Simulation summary

BaAuGa(100) slab (P213) by r2SCAN => work function φ 2.75 eV
Cu2ZnIn2S5 (Cm) by r2SCAN => volume 20.9 Å3/atom
Bi10Te3 (R-3m) by r2SCAN => theoretical band-gap energy 0.00 eV
Ag2HgGeS4 (Pc) by HSE06 => volume 23.4 Å3/atom
RbBa2Ta3O10 (P4/mmm) by r2SCAN => total magnetic moment per atom 0.00 μB per atom
CsAuSe (Cmcm) by HSE06 with spin-orbit coupling => E_inv (HSE06, negative for inverted bands) 2.88 eV, HSE06+SOC band gap 2.53 eV, HSE06 topological band gap 0.00 eV
BaIn2Al2 (I4/mmm) by r2SCAN => heat of formation -0.39 eV per atom
chalcopyrite copper gallium telluride (I-42d) by r2SCAN => ρ_calc 5.91 g/cc, ΔE vs. competing phases -36 meV/atom, E_coh 3.16 eV per atom; vs measured: density 5.99 g/cm³ (chalcopyrite), cohesive energy 3.239 eV per atom (heat of atomization)
La3YO6 (Ia-3) by HSE06 => theoretical band-gap energy 4.55 eV
Sr2GaGeP (P21/m) by r²SCANh => heat of formation -0.88 eV per atom
CuZn2AlS4 (I-4) by r²SCAN+rVV10 with independent particles and HSE06's gap => Abbe value 18.5, variation of the optical absorption onset with polarisation 0.16 eV, ε_∞ (IPA) 5.41, theoretical maximum solar cell efficiency for a film 500 nm thick 2.8 %, absorption coefficient at 589 nm 0.00 per μm
Au2SnF8 (P-1) by r²SCAN+rVV10 => lattice thermal conductivity along the a axis at 300 K from the Boltzmann transport equation with r2SCAN 1.99 W m-1 K-1, κ_ph(300 K) parallel to b from the Peierls–Boltzmann equation at the r²SCAN level 1.29 W m-1 K-1, κ_L along c at 300 K (r2SCAN-BTE) 1.66 W m-1 K-1, r2SCAN BTE mean free path Λ_50 at 50% thermal conductivity accumulation at 300 K 8.5 nm, average lattice thermal conductivity κ_L at 300 K without isotope scattering (Boltzmann transport equation, r2SCAN) 1.68 W m-1 K-1, relative weight of four-phonon processes in the scattering of heat-conducting phonons at 300 K (r2SCAN Boltzmann transport) 22.6 %
AgCu2SbS4 (I-42m) by Boltzmann equation in r²SCAN => proportion of κ_L due to wave-like phonon tunnelling at 300 K (Boltzmann equation, r2SCAN) 8.96 %, mode-averaged phonon linewidth normalized by frequency at 300 K with the r2SCAN meta-GGA 3.3 %
CaLuMn4Si4(001) slab (P4/mmm) by r2SCAN => surface formation energy 1.40 J/m2
Na2InAlTe4 (I-4) by r2SCAN => volume 36.1 Å3/atom
ruarsite (RuAsS) by r²SCAN with independent particles and HSE06's gap, at long wavelengths => long-wavelength birefringence in the independent-particle approximation 0.098, n(0) (IPA) 3.86
MgCd2Te3 (Cc), temperature: 300 by Boltzmann equation in PET-MAD, on a structure that the potential relaxed and DFT didn't => MLIP-BTE ratio of four-phonon to total scattering for heat-conducting modes at T = 300 K 23.7 %, MFP below which phonons contribute 50% of κ_lat at 300 K (ML potential, BTE) 165.2 nm, lattice thermal conductivity κ_a at 300 K (Boltzmann transport, ML potential) 3.87 W m-1 K-1, κ_L along b at 300 K (BTE, MLIP) 3.30 W m-1 K-1, c-axis phonon thermal conductivity κ_ph at T = 300 K (Boltzmann transport equation, MLFF) 4.40 W m-1 K-1
Mg2Sn2AsP3 (C2), temperature: 300 by HSE06 => lattice thermal conductivity along the most conductive direction at 300 K from the Boltzmann transport equation with HSE06 17.66 W m-1 K-1, average lattice thermal conductivity without isotope scattering at 300 K from the Boltzmann transport equation using HSE06 16.16 W m-1 K-1, four-phonon scattering fraction for heat-carrying phonons at 300 K (BTE, HSE06) 7.4 %, thermal-conductivity-weighted median phonon mean free path at 300 K from HSE06 BTE calculations 230.1 nm, lattice thermal conductivity along the a axis at 300 K from the Boltzmann transport equation with HSE06 17.16 W m-1 K-1, BTE-calculated LTC along the b axis at 300 K using HSE06 13.88 W m-1 K-1
BeGeN2 (Pna21) by HSE06 => heat of formation -0.69 eV per atom
ZnGa2GeN4 (I-42m) by DD-r²SCANH with spin-orbit coupling => theoretical band-gap energy 3.38 eV; vs measured: ZnGa2GeN4 (alloy, P63mc): band gap 3.02 eV
ZnAs2 (zinc diarsenide) (P21/c) by r²SCAN+rVV10 => theoretical band-gap energy 0.50 eV; vs measured: band gap 1.05 eV (monoclinic, exciton optical spectroscopy)
CdZn3S4 (P-43m) by PBEsol, with HSE06's band energies => acoustic-phonon contribution to the hole resistivity, to the nearest 5% 10 %, hole momentum relaxation time 21 fs, μ_h (best axis, full matrix elements) 37 cm²/(V s), magnitude of the Seebeck coefficient at a hole concentration of 10¹⁸ cm⁻³ in that model 530 uV/K, hole DOS effective mass from the HSE06 band structure 1.63 mₑ, hole mobility weighted by the density-of-states effective mass to the power 3/2 76 cm²/(V s)
SrGeN (P4/nmm) by r²SCAN+rVV10 => heat of formation -0.74 eV per atom
AgBSe2 (I-42d) by r2SCAN => heat of formation -0.13 eV per atom
Fe6SiB2 (P-62m) by r2SCAN => elastic shear modulus 107 GPa, E-modulus 276 GPa
Y4Si3 (I-43d) by r2SCAN => average C_abs/V of a small sphere in water (λ = 400–700 nm) 17.5 μm² per μm³
In4GeS4 (Pa-3) by r2SCAN => heat of formation -0.64 eV per atom
YMoN3 (C2/c) by HSE06 => theoretical band-gap energy 3.01 eV
CsAu3Ga2(100) slab (Pnma) by r2SCAN => work function φ 2.78 eV
Bi2GeTe4 (R-3m) by HSE06 with spin-orbit coupling => k-space distance between the Weyl points nearest E_F (HSE06) 0.00 Å⁻¹, log₁₀ of the HSE06 free-electron density n (cm⁻³) at 300 K 17.8
InAlS3 (P61) by Boltzmann equation in the hybrid HSE06 => fractional contribution of the wave-like channel to κ_ph at T = 300 K (BTE, HSE06 force constants) 5.56 %, max/min LTC anisotropy at 300 K (DFT-HSE06 + BTE) 1.29, lattice thermal conductivity along the least conductive direction at 300 K (BTE, HSE06) 3.50 W m-1 K-1, HSE06-BTE average phonon linewidth normalized by frequency at 300 K 1.92 %, directionally averaged HSE06 κ_L at 300 K 3.83 W m-1 K-1
Sb2TeSe2 (R3m) by AMSET without the carriers' screening of phonons (r²SCAN's bands fitted to HSE06's, with spin-orbit coupling) => Seebeck coefficient calculated with AMSET at 600 K and a hole concentration of 10¹⁹ cm⁻³ 322 uV/K, polar optical phonon scattering rate of holes in the pure crystal at 600 K 73.6 per ps, polar optical phonon (POP) fraction of intrinsic hole scattering at 600 K 88 %